Simulation summary

Q: What does LDA give for orthorhombic TaPt (No. 51)?
A: The density of states within about 0.2 eV of the Fermi level is 0.771 states/eV per atom, the mean Fermi velocity is 4.158 10⁵ m/s, the shear modulus (Hill average) is 125.9 GPa, the Young's modulus (Hill average) is 328.6 GPa, the Poisson's ratio (Hill average) is 0.305 and the longitudinal speed of sound in a polycrystal is 4.736 km/s.

Task: estimate the HSE06 result for CsCl-type KH (Pm-3m).
Answer: volume 19.5 Å³/atom
In the lab, KH (Fm-3m) shows a volume of 23.15 Å³/atom (diffraction).

Q: What does PBEsol give for triclinic Ag₄Zn₂Si₂Se₃S₅ (No. 1)?
A: The volume is 21.4 Å³/atom.

Q: What does RPA@r2SCAN give for SrInP (P3m1)?
A: The formation energy is -0.77 eV/atom.

Task: estimate the r2SCAN result for rhombohedral Ga₄BP₄Sb (No. 160) (pressurized to 6 GPa) (remark: without LO-TO splitting).
Answer: highest zone-center phonon frequency 587 cm-1

Q: What does PET-OMat-S (machine-learned potential) give for Zr2WSi6 (C222)?
A: The volume is 15.5 Å³/atom.

Q: What does r2SCAN give for monoclinic InAl₂Ga₄P₄Sb₃ (No. 8)?
A: The mean electron effective mass is 0.28 m_e.

Q: What does MACE-MPA-0 (machine-learned potential) give for cubic NiPd₃In₈ (No. 221)?
A: The formation energy is -0.33 eV/atom.

Task: estimate the r2SCAN result for In6NP4As (P3m1).
Answer: volume 24.4 Å³/atom

Q: What does r2SCAN+D3(BJ) give for rhombohedral bismuth(III) telluride (uniaxial [11-20] strain of +1.5%)?
A: The lattice constant c is 31.17 Å, the density is 7.574 g/cm³, the mean distance to the nearest neighbour is 3.097 Å, the shortest distance from Bi to its first shell of neighbours is 3.058 Å, the longest distance from Bi to its first shell of neighbours is 3.262 Å and the mean transverse strain is -0.527 %.
Experiment gives unstrained Bi2Te3 (rhombohedral, R-3m) a density of 7.7 g/cm³ (293 K). Experiment gives unstrained Bi2Te3 (tellurobismuthite, R-3m) a = 4.39, c = 30.6 Å.

Task: estimate the HSE06+D3(BJ) result for trigonal Hf₂SnS₂Se₄ (No. 156) (remark: without LO-TO splitting).
Answer: highest zone-center phonon frequency 345 cm-1

Q: What does HSE06 give for rhombohedral BaMoF₆ (No. 148) (remark: without LO-TO splitting)?
A: The highest zone-center phonon frequency is 634 cm-1.